Nb2W2S5Te3 [Cm] was studied in r2SCAN+D3(BJ), where its lattice parameter a equals 26.73 Å, its b lattice parameter equals 3.366 Å and its c-axis lattice parameter equals 5.796 Å.

Within DFT-r2SCAN, substitutional Nb on the Zr site in tetragonal zirconium nickel copper silicide (ZrNiCuSi₂) [No. 119] (sublattice concentration 1/5) is found to have a lattice parameter a of 3.709 Å, a c-axis lattice parameter of 9.952 Å, an average nearest-neighbor distance at the 16-coordinate dopant site of 2.976 Å and a volumetric strain based on volume per atom of -1.248 %.

Substitutional Pb on the Ru site in CsCl-type RuSi [No. 221] (12.5% Pb doping) was studied in DFT-r2SCAN, where its lattice parameter a equals 2.993 Å, its average nearest-neighbor distance at the 8-coordinate dopant site equals 2.721 Å and its volumetric strain based on volume per atom equals 8.530 %.

Substitutional Ca on the Sr site in tetragonal strontium iron boride (SrFeB) [No. 129] (sublattice concentration 1/8) was studied in DFT-PBEsol, where its lattice parameter a equals 3.685 Å, its c-axis lattice parameter equals 8.585 Å, its average nearest-neighbor distance at the 9-coordinate dopant site equals 2.973 Å and its volumetric strain based on volume per atom equals -1.167 %.

Sb substituting for Sn in Ag4Sn2Se5 [C2/m] (1 in 6) was studied in DFT-r2SCAN, where its lattice parameter a equals 7.293 Å, its b lattice parameter equals 4.210 Å, its c-axis lattice parameter equals 18.38 Å, its average nearest-neighbor distance at the 6-coordinate dopant site equals 2.919 Å and its volumetric strain based on volume per atom equals 0.519 %.

Within DFT-r2SCAN, substitutional Cd on the W site in cubic tungsten oxide (WO₃) [No. 221] (sublattice concentration 1/8) is found to have a lattice parameter a of 3.847 Å, an average nearest-neighbor distance at the 6-coordinate dopant site of 2.041 Å and a volumetric strain based on volume per atom of 3.113 %.

Within DFT-PBEsol, Mn12Cu11AuGa12 [P-62m] is found to have a lattice parameter a of 7.126 Å and a c-axis lattice parameter of 10.55 Å.

Substitutional N on the C site (site 6 of 7) in tetragonal hafnium tantalum niobium carbide (Hf₂Ta₃Nb₂C₇) [No. 107] (14.3% N doping) was studied in DFT-r2SCAN, where its lattice parameter a equals 3.180 Å, its c-axis lattice parameter equals 31.63 Å, its average nearest-neighbor distance at the 6-coordinate dopant site equals 2.283 Å and its volumetric strain based on volume per atom equals -0.665 %.

Within DFT-PBEsol, a substitutional Co impurity in α-Cr (12.5% Co doping) (remark: doubtful) is found to have a lattice parameter a of 2.816 Å, an average nearest-neighbor distance at the 8-coordinate dopant site of 2.439 Å and a volumetric strain based on volume per atom of 0.164 %.

Within DFT-r2SCAN, Mg3Sc4Ru [P4/mmm] is found to have a lattice parameter a of 3.250 Å and a c-axis lattice parameter of 16.51 Å.

monoclinic Ga₄N₃As [No. 6] was studied in DFT-r2SCAN, where its lattice parameter a equals 5.924 Å, its b lattice parameter equals 3.368 Å and its c-axis lattice parameter equals 11.08 Å.

Within DFT-r2SCAN, tetragonal ordered In₀.₂Ga₀.₈P₀.₄As₀.₆ [No. 119] is found to have a lattice parameter a of 4.003 Å and a c-axis lattice parameter of 28.45 Å.

Substitutional Cd on the Ga site in tetragonal platinum gallium phosphide (Pt₅GaP) [No. 123] (sublattice concentration 1/4) was studied in DFT-r2SCAN, where its lattice parameter a equals 3.915 Å, its c-axis lattice parameter equals 6.955 Å, its average nearest-neighbor distance at the 12-coordinate dopant site equals 2.843 Å and its volumetric strain based on volume per atom equals 1.040 %.

Within DFT-r2SCAN, W3Au [Pm-3n] is found to have a lattice parameter a of 5.043 Å, a ρ of 19.38 g cm⁻³, an average nearest-neighbor distance of 2.596 Å and an avg. distance from W to its 14 NNs of 2.930 Å.

Within DFT-r2SCAN, famatinite-type Cu₃AsSe₄ is found to have a lattice parameter a of 5.566 Å and a c-axis lattice parameter of 11.05 Å. As measured, it has a = 5.57, c = 10.957 Å (298 K).

Within DFT-r2SCAN, triclinic Cd₄Hg₃Se₂Te₅ [No. 1] is found to have a lattice parameter a of 4.570 Å, a b lattice parameter of 10.16 Å and a c-axis lattice parameter of 11.15 Å.

Within DFT-r2SCAN, orthorhombic ordered CuGa₀.₅Al₀.₅O₂ [No. 51] is found to have a lattice parameter a of 11.36 Å, a b lattice parameter of 2.904 Å and a c-axis lattice parameter of 5.044 Å.

Within DFT-PBEsol, Sn substituting for Al (site 2 of 2) in VFe4Al3 [P4/mmm] (1 in 12) is found to have a lattice parameter a of 2.849 Å, a c-axis lattice parameter of 11.43 Å, an average nearest-neighbor distance at the 8-coordinate dopant site of 2.547 Å and a volumetric strain based on volume per atom of 1.659 %.

cubic Nb-V-Mo compound Nb₂VMo [No. 216] was studied in DFT-r2SCAN, where its lattice parameter a equals 6.364 Å, its ρ equals 8.573 g cm⁻³, its average nearest-neighbor distance equals 2.756 Å and its shortest interatomic distance equals 2.756 Å.

Within DFT-r2SCAN, substitutional Ga on the In site (site 1 of 4) in triclinic indium aluminum arsenide (In₂AlAs₃) [No. 1] (sublattice concentration 1/12) is found to have a lattice parameter a of 4.194 Å, a b lattice parameter of 8.392 Å, a c-axis lattice parameter of 9.393 Å, an average nearest-neighbor distance at the 4-coordinate dopant site of 2.468 Å and a volumetric strain based on volume per atom of -1.247 %.

Pt substituting for Ni in NiGe [P4/nmm] (1 in 16) was studied in DFT-r2SCAN, where its lattice parameter a equals 3.312 Å, its c-axis lattice parameter equals 4.804 Å, its average nearest-neighbor distance at the 10-coordinate dopant site equals 2.649 Å and its volumetric strain based on volume per atom equals 1.720 %.

Within DFT-r2SCAN, Sc5RuPd4 [P4/mmm] is found to have a lattice parameter a of 3.261 Å and a c-axis lattice parameter of 16.47 Å.

Within DFT-r2SCAN, cubic Os-Al compound OsAl [No. 221] is found to have a lattice parameter a of 2.997 Å, a ρ of 13.40 g cm⁻³, an average nearest-neighbor distance of 2.595 Å and a shortest interatomic distance of 2.595 Å. When it is measured, a = 3 Å (CsCl type, 298 K) and the density is 13.288 g/cm³ (X-ray).

double perovskite Ba₂YSbO₆ [No. 225] was studied in DFT-PBEsol, where its lattice parameter a equals 8.398 Å. In the lab, Ba2YSbO6 (Fm-3m) shows a = 8.403 Å.